We ran DFT-PBEsol on CdHg3Ge2Si2P8 (C2, #5) and found that its volume is 21.9 Å3/atom.

When Ca2TaPt4Si3 (P-4m2, #115) is calculated with DFT (r2SCAN), the volume is 18.0 Å3/atom.

When HfSbS4 (C2/m) is calculated with vdW-DF2, the volume is 25.7 Å3/atom.

When PtCu5 (C2/m, #12) is calculated with SevenNet-0 (machine-learned potential), the volume is 12.6 Å3/atom.

We ran r2SCAN+rVV10 on InSbSe (Cm, #8) and found that its volume is 33.6 Å3/atom.

When Ag2WBr6 (R-3, #148) ((0001) plane strained biaxially by -0.75%) is calculated with r2SCAN+rVV10, the volume is 26.4 Å3/atom.

We ran DFT (r2SCAN) on Ni2Mo3O8 (P6_3mc, #186) ((0001) plane strained biaxially by -1%) (remark: doubtful: this method may have relaxed the cell to another structure than the given one) and found that its volume is 11.1 Å3/atom.

We ran hybrid DFT (HSE06) on BaAgNaSe2 (Cmme, #67) and found that its volume is 27.2 Å3/atom.

When MgMnRu4Ga2 (P4/mmm, #123) (at a pressure of 2.5 GPa) is calculated with PET-OMat-S (machine-learned potential), the volume is 13.7 Å3/atom.

When Ga2SiO5 (Pnma, #62) is calculated with DFT-PBEsol, the volume is 11.3 Å3/atom.

We ran rev-vdW-DF2 on TiSn2Pt2Se10 (C2/m, #12) (at a pressure of 1.5 GPa) and found that its volume is 22.5 Å3/atom.

We ran HSE06+D3 on C10H8I2N2Pt (C2/c, #15) (at a pressure of 0.5 GPa) and found that its volume is 12.7 Å3/atom. In the lab, C10H8I2N2Pt (C2/c) at ambient pressure shows a volume of 13.24 Å³/atom (295 K, diffraction).

We ran DFT (LDA) on MgScS2 (R-3m, #166) and found that its volume is 16.8 Å3/atom.

We ran DFT (r2SCAN) on CrRuP (Pnma, #62) (at a pressure of 7.5 GPa) and found that its volume is 12.9 Å3/atom.

When Au8Ag (I4/mmm) is calculated with PET-OMat-S (machine-learned potential), the volume is 18.0 Å3/atom.

When TaCo3Al2 (P4/mmm, #123) is calculated with DFT (r2SCAN), the volume is 12.1 Å3/atom.